Calculated properties

cubic zinc telluride, Mn substitutional on Zn, on 1 of 16 sublattice sites
functional: r²SCAN
net magnetic moment of the simulation cell (spin only): 5 Bohr magnetons
maximum atom-resolved spin moment: 4.482 Bohr magnetons

Pt2NiAg (110) surface (P4/mmm, #123), thickness t = 3.9 Å
functional: optPBE-vdW
net magnetic moment μ: 0.34 μB/atom

Al2SSe2 (I41md)
functional: HSE12
theoretical maximum gap around the Fermi energy: 3.890 eV
theoretical E_LUMO − E_HOMO: 3.890 eV

Zr3Ni (110) surface (Cmcm, #63), thickness t = 12.3 Å
functional: GGA-PBEsol
workfunction: 3.50 eV

Ag2MnCr2S6 (010) surface (C2/m, #12), thickness t = 10.2 Å
functional: r²SCAN
VBM depth below vacuum: 5.43 eV

ordered Rb0.75K0.25H (Pm-3m, #221), O substitutional on H (next to 2 K and 4 Rb), on 1 of 16 sublattice sites
functional: r²SCAN
net magnetic moment of the simulation cell (spin only): 1 Bohr magnetons
maximum atom-resolved spin moment: 0.651 Bohr magnetons

FeSi (Pm-3m), Ni substituting for Fe, 1 in 16
functional: r2SCAN+rVV10
spin polarisation near the Fermi level: 20.92 %
net magnetic moment of the simulation cell (spin only): 2.149 Bohr magnetons
maximum atom-resolved spin moment: 0.480 Bohr magnetons

Sr3MgN (R-3m, #166), P substitutional on N, on 1 of 7 sublattice sites
functional: HSE
density of states N(E) averaged over approximately EF ± 0.4 eV: 0.615 states/eV per atom

LaFeAl4 (001) surface (Pmma, #51), thickness t = 20.7 Å
functional: SevenNet-l3i5 (machine-learned potential)
surface energy σ: 0.82 J m-2

SrTl3, film with its surfaces parallel to the (111) planes, thickness t ≈ 8 Å
functional: LDA+SOC
remark: doubtful: the k-mesh, or the interpolation on it, may be too coarse
density of states N(E) averaged over approximately EF ± 0.2 eV: 0.558 states/eV per atom

LuBiO4 (001) surface (P21/c, #14), thickness t = 7.6 Å
functional: r²SCAN
theoretical Eg^dir: 0.750 eV

Y2Sc5AlN8 (C2/m), C substituting for N (next to 4 Sc and 2 Y), 1 in 16
functional: SCAN+rVV10
remark: doubtful: it includes the strain energy of another functional's geometry
energy of substitution: 4.25 eV

La8AuZn2 (C2/m, #12)
functional: PBEsol+D3(BJ)
density of states N(E) averaged over approximately EF ± 0.4 eV: 1.190 states/eV per atom

AmOCl (americium oxychloride) (P4/nmm, #129)
functional: r²SCAN
remark: doubtful
density of states N(E) averaged over approximately EF ± 0.2 eV: 0.689 states/eV per atom
spin polarisation near the Fermi level: 100 %

RuSeTe (P21/c), Bi substituting for Te, 1 in 8
functional: LDA
remark: doubtful: it includes the strain energy of another functional's geometry
energy of substitution: 0.94 eV

Cd2HgS2Se (100) surface (Cmc21, #36), thickness t = 18.9 Å
functional: r2SCAN+SOC
remark: doubtful: it includes the strain energy of another functional's geometry
surface energy σ: 0.40 J m-2

ZrTi3N (Pm-3m, #221), neutral Zr-site vacancy, 35-atom cell, μi = μi(pure element)
functional: HSE
remark: doubtful: it includes the strain energy of another functional's geometry
defect formation enthalpy ΔHf: 2.43 eV

InBi2Se4 (R-3m, #166)
functional: r2SCAN+D3(BJ)
enthalpy of formation: -0.44 eV atom⁻¹

FePd3Cu (001) surface (Cmcm, #63), thickness t = 7.7 Å
functional: GAM
remark: doubtful: it includes the strain energy of another functional's geometry
surface energy σ: 1.41 J m-2

Zr4Cu3AuIn4 (P-43m, #215)
functional: GGA-PBEsol
mixing energy relative to ZrAuIn and ZrCuIn in the F-43m structure: 11.20 meV/atom

KIrSe2 (R-3m)
functional: GGA-PBEsol
electron effective mass m*: 0.30 m_0

ZnAl2GeN4 (I-42m, #121), Ag substitutional on Zn, on 1 of 5 sublattice sites
functional: LDA
theoretical maximum gap around the Fermi energy: 2.228 eV
theoretical E_LUMO − E_HOMO: 0.000 eV

PtS2 (R-3m), sheet, 1 layer
functional: GW (G0W0@r2SCAN)
theoretical E_gap: 3.27 eV
lab value: PtS2 (1T layered, P-3m1): band gap 1.03 eV (few layers, film, 3.8 nm, 77 K, STS)

TiNi2CuAl2 (010) surface (Amm2, #38), thickness t = 8.5 Å
functional: HISS
remark: doubtful: it includes the strain energy of another functional's geometry
surface energy σ: 1.58 J m-2